Calculations on tetragonal cerium lanthanum iron germanide CeLaFe2Ge2 (P4mm) with PET-OMat-S (machine-learned potential) yield an atomic volume of 20.1 Å³/atom.
Calculations on hexagonal Be-Sc compound Be5Sc (P6/mmm) with DFT-r2SCAN yield an atomic volume of 10.4 Å³/atom.
Calculations on tetragonal scandium niobate (P-4m2) with MACE-MPA-0 (machine-learned potential) yield an atomic volume of 10.9 Å³/atom.
With PBE+D3(BJ), we obtain for InGa2AlSe4 (P3m1) (-1% biaxial strain in the (0001) plane) an atomic volume of 25.3 Å³/atom.
Calculations on Hf2ZrNbO8 (P-42m) with SevenNet-0 (machine-learned potential) yield an atomic volume of 11.3 Å³/atom.
Calculations on Cd5S2SeTe2 (R3m) (-1% biaxial strain in the (0001) plane) with Stillinger-Weber (force field) yield an atomic volume of 28.4 Å³/atom.
Calculations on trigonal BAl2NP2 (P3m1) with DFT-PBE yield an atomic volume of 14.4 Å³/atom.
With MACE-MPA-0+D3(BJ) (machine-learned potential), we obtain for tetragonal Cu2ClI (P4mm) an atomic volume of 21.4 Å³/atom.
Calculations on tetragonal sodium octafluoroprotactinate(V) (I4/mmm) (+1.2% uniaxial strain along [001]) with r²SCAN+rVV10 yield an atomic volume of 13.1 Å³/atom. In the lab, unstrained Na3PaF8 (I4/mmm) shows a volume of 13.38 Å³/atom (100 K, diffraction).
Calculations on orthorhombic gallium aluminum phosphide Ga2AlP3 (C222) (-1.5% biaxial strain in the (010) plane) with DFT-PBE yield an atomic volume of 20.5 Å³/atom.
Calculations on Al6P5As (P-4m2) with DFT-PBE yield an atomic volume of 21.3 Å³/atom.
With GFN1-xTB (tight binding), we obtain for alpha-Ga4GeO8 (C2/m) an atomic volume of 11.5 Å³/atom. As measured, it has a volume of 10.84 Å³/atom (diffraction).
With DFT-r2SCAN, we obtain for cubic magnesium mercury fluoride MgHgF3 (Pm-3m) an atomic volume of 12.7 Å³/atom.
With PET-MAD-S 1.6 (machine-learned potential), we obtain for tetragonal TlInSSe (P4/mmm) an atomic volume of 24.9 Å³/atom.
With DFT-r2SCAN, we obtain for monoclinic tantalum niobium carbide TaNbC2 (C2/m) (+1.6% uniaxial strain along [001]) an atomic volume of 11.3 Å³/atom.
Calculations on PbSiCSn (P3m1) with rev-vdW-DF2 yield an atomic volume of 22.4 Å³/atom.
With DFT (LDA), we obtain for Ga2AlSbAs2 (P3m1) an atomic volume of 24.2 Å³/atom.
With DFT-r2SCAN, we obtain for GaNi3 (Pm-3m) an atomic volume of 11.1 Å³/atom.
With GFN1-xTB (tight binding), we obtain for trigonal indium aluminum phosphide InAlP2 (P3m1) (P3m1 order with 17% unlike pairs) an atomic volume of 24.0 Å³/atom.
Calculations on Nb2N2O (I4/mmm) (at 4.5 GPa) with DFT-PBEsol yield an atomic volume of 15.4 Å³/atom.
With vdW-DF-cx, we obtain for NiCu2Al (R-3m) an atomic volume of 12.1 Å³/atom.
With MEAM (force field), we obtain for monoclinic Fe-Co compound Fe7Co (P2/m) (-0.8% biaxial strain in the (100) plane) an atomic volume of 11.5 Å³/atom.
With PET-OMat-S (machine-learned potential), we obtain for tetragonal scandium indium nitride Sc3InN4 (P4/mmm) an atomic volume of 11.9 Å³/atom.
With MACE-MPA-0 (machine-learned potential), we obtain for monoclinic scandium aluminum nitride Sc5AlN6 (P2/m) (-1% uniaxial strain along [001]) an atomic volume of 11.0 Å³/atom.